Simulation summary

Task: estimate the DFT-LDA result for Cd$_2$Mg$_2$Se$_3$Te in P3m1, #156.
Answer: bulk modulus 50 GPa

Task: estimate the PET-MAD-S 1.6 (machine-learned potential) result for Zr3Ti3C2N4 in Cm.
Answer: volume 11.1 Å³/atom

Q: What does PBE+D3(BJ) give for PtTaS$_2$Se$_2$ in C2/m, #12?
A: The volume is 20.1 Å³/atom.

Q: What does r2SCAN meta-GGA give for MoTi$_3$Si$_2$C$_6$ in C2, #5 (+2% (001) biaxial strain)?
A: The longest distance from Mo to its first shell of neighbours is 2.008 Å and the strain normal to the (001) plane is -2.402 %.

Q: What does SevenNet-0 (machine-learned potential) give for TiZrPb$_2$O$_6$ in I4mm, #107 (remark: without LO-TO splitting)?
A: The highest zone-center phonon is 765 cm-1.

Task: estimate the DFT (PBEsol) result for zincblende GaN in F$\bar{4}$3m, #216 (3 GPa).
Answer: calculated band gap 1.66 eV
In experiments on GaN (zincblende, F-43m) at ambient pressure, the band gap is 3.3 eV (low temperature).

Task: estimate the DFT (PBEsol) result for NbTaSb$_2$ in Imm2, #44.
Answer: volume 20.7 Å³/atom

Q: What does r2SCAN meta-GGA give for TaVO$_4$ in R$\bar{3}$m, #166?
A: The volume is 9.8 Å³/atom.

Task: estimate the DFT (PBE) result for SnIn$_3$ in Cmmm, #65.
Answer: volume 27.6 Å³/atom

Task: estimate the DFT (PBE) result for GaAlSb2 in R3m.
Answer: volume 30.2 Å³/atom

Q: What does PET-OMAD-S (machine-learned potential) give for TaGa3 in I4/mmm (+1% biaxial strain in the (001) plane)?
A: The lowest optical phonon at the zone centre (negative if imaginary) is 85.19 cm⁻¹.

Task: estimate the PBE0 result for Bi$_2$S$_3$ in R$\bar{3}$m, #166 (with the lattice vectors of Bi$_2$Se$_3$).
Answer: calculated smallest direct gap 2.005 eV
As measured, Bi2S3 (Pnma) has a smallest direct gap of 1.7 eV (electrodeposited film).

Task: estimate the r2SCAN meta-GGA result for zincblende AlAs ([001] axis strained uniaxially by +3%).
Answer: energy relative to the unstrained cell 5.367 meV/atom and uniaxial stress, positive in tension 2.601 GPa

Q: What does PET-OMAD-S (machine-learned potential) give for InPd$_3$ in Pm$\bar{3}$m, #221?
A: The volume is 15.6 Å³/atom.

Q: What does PET-OMat-S+D3(BJ) (machine-learned potential) give for AgCsP$_2$S$_6$ in Imm2, #44 (remark: doubtful: it relaxed to a cell whose proportions differ from the given one's by over 8%)?
A: The volume is 26.4 Å³/atom.

Q: What does DFT (PBE) give for Ni$_3$SO$_6$ in R3, #146 (-0.75% (0001) biaxial strain) (remark: not the ground state)?
A: The volume is 9.4 Å³/atom.

Q: What does DFT-LDA give for PbPtSeTe in P4/mmm, #123 (remark: doubtful: it includes the strain energy of another functional's geometry)?
A: The formation energy is -0.05 eV/atom.

Q: What does DFT-LDA give for W$_2$Se in P4/nmm, #129?
A: The density of states within about 0.2 eV of the Fermi level is 0.565 states/eV per atom.

Q: What does PET-OMat-S (machine-learned potential) give for Cd5SeTe4 in R3m (-2.4% biaxial strain in the (0001) plane)?
A: The energy relative to the unstrained cell is 8.810 meV/atom and the mean in-plane stress, positive in tension is -1.688 GPa.

Q: What does PET-OMat-S (machine-learned potential) give for rocksalt InTe (2 GPa) (remark: without LO-TO splitting)?
A: The highest zone-center phonon is 82 cm-1.

Task: estimate the DFT (PBE) result for CoB in Pnma, #62 ([010] axis strained uniaxially by -1.2%) (remark: doubtful).
Answer: density of states within about 0.2 eV of the Fermi level 0.242 states/eV per atom

Q: What does DFT (PBE) give for face-centered cubic Ag (2 GPa)?
A: The volume is 17.4 Å³/atom.
In experiments on Ag (Fm-3m) at ambient pressure, the volume is 17.06 Å³/atom (diffraction).

Q: What does PET-OMAD-S (machine-learned potential) give for TaYBa$_2$O$_6$ in Fm$\bar{3}$m, #225?
A: The volume is 14.9 Å³/atom.

Task: estimate the MS2 result for NbTiCrN$_3$ in P$\bar{3}$m1, #164 (ordered P$\bar{3}$m1 structure with 33% unlike-atom pairs) (remark: doubtful: it includes the strain energy of another functional's geometry).
Answer: energy relative to the P3m1 order -1.967 meV/atom